## InNbO4 in P2/c, (001) surface, 7.7 Å film
LDA results
computed bandgap energy: 2.4 eV

## WMo3Te5Se3 in Pm
LDA results
computed bandgap energy: 0.8 eV

## disilicon carbide (010) surface in C2221, 11.0 Å thick film
BLYP results
computed bandgap energy: 0.0 eV

## SiGe5N8 in Pm
PBEsol+D3 results
computed bandgap energy: 2.5 eV

## ScAl3N4 in P3m1
HSE03 results
computed bandgap energy: 4.1 eV

## CdZn2S2Se in I-4m2
HSE06@PBE results
computed bandgap energy: 2.3 eV

## orthorhombic calcium fluoride
PBE results
computed bandgap energy: 7.5 eV
measured: CaF2 (fluorite, Fm-3m): band gap = 12.0 eV

## Pt4Te3SSe4, free-standing 2D crystal
HSE06 results
computed bandgap energy: 1.6 eV

## PtPdS4 in P2/m
PBE+D3(BJ) results
computed bandgap energy: 0.0 eV

## GaInAlN3 in C2/m, (100) surface, 15.0 Å film
r2SCAN results
computed bandgap energy: 0.2 eV

## MnP-type nickel germanide (010) surface, 7.0 Å thick film
LDA results
computed bandgap energy: 0.0 eV

## rocksalt tin monoselenide
HSE06 results
remark: doubtful: the step to a band edge, which was taken from another method's bands, may not hold here
computed bandgap energy: 0.0 eV
measured: SnSe (orthorhombic distorted rock salt): band gap = 0.9 eV (300 K, indirect)

## beta-gallium(III) oxide in C2/m
revPBE+D3 results
computed bandgap energy: 2.0 eV
measured: band gap = 4.9 eV (monoclinic)

## K2CdZnBi2 (11-20) surface in P-6m2, 7.2 Å thick film
r2SCAN results
computed bandgap energy: 0.5 eV

## Ge in P43212, (001) surface, 10.7 Å film, hydrogen-capped
r2SCAN results
computed bandgap energy: 1.4 eV

## CuAu-type InGaP2
HSE06 results
computed bandgap energy: 1.9 eV
measured: InGaP2 (alloy, F-43m): band gap = 1.9 eV (295 K)

## zinc-blende TiC in F-43m, (110) surface, 6.7 Å film
HSE06 results
computed bandgap energy: 1.0 eV

## LaBC in I4mm, (100) surface, 8.0 Å film
r²SCAN+SOC results
computed bandgap energy: 0.6 eV

## GeHfO4 (010) surface in P21/m, 5.8 Å thick film
HSE06@PBE results
computed bandgap energy: 6.2 eV

## Ga5P2As2Sb (11-20) surface in R3m, 6.1 Å thick film
PBE+D3 results
computed bandgap energy: 0.4 eV

## Ti2CO2 in I-4m2
HSE06 results
computed bandgap energy: 1.9 eV

## BiTaSe4, free-standing 2D crystal
HSEsol results
remark: doubtful: the step to a band edge, which was taken from another method's bands, may not hold here
computed bandgap energy: 0.0 eV

## B3 silver(I) bromide
AM05 results
computed bandgap energy: 1.4 eV
measured: AgBr (Fm-3m): band gap = 2.5 eV (powder, UV-vis diffuse reflectance)

## W2MoS5Se in Cm
HSE06@PBE results
computed bandgap energy: 1.3 eV

## MoCrAl in I4mm
PBE results
remark: doubtful
computed bandgap energy: 0.0 eV

## Ti4O5 (100) surface in I4/m, 9.9 Å thick film
r²SCAN+D3(BJ)-ATM results
computed bandgap energy: 0.0 eV

## TaAsP, slab model of the (100) surface, thickness ≈ 12 Å, indices referred to the ordered cell, Si substituted for the outermost As
RPBE results
computed bandgap energy: 0.0 eV

## Y3InN4 in Pmmm
r2SCAN results
computed bandgap energy: 1.3 eV

## titanium orthosilicate (010) surface in Cmmm, 15.7 Å thick film
r2SCAN results
computed bandgap energy: 1.3 eV

## diamond (carbon), (110) face, H-terminated 3.8 Å slab
PBEsol results
computed bandgap energy: 2.8 eV
measured: bulk C (diamond, Fd-3m): band gap = 5.33 eV (indirect)

## PbCdS2 (10-10) surface in R-3m, 6.9 Å thick film
PBE0@PBE results
computed bandgap energy: 2.5 eV

## silicon carbide (10-10) surface in P63/mmc, 7.4 Å thick film
PBE+rVV10L results
computed bandgap energy: 0.0 eV
measured: bulk SiC (21R): band gap = 2.85 eV (4 K, indirect, exciton energy gap (exciton binding energy not added))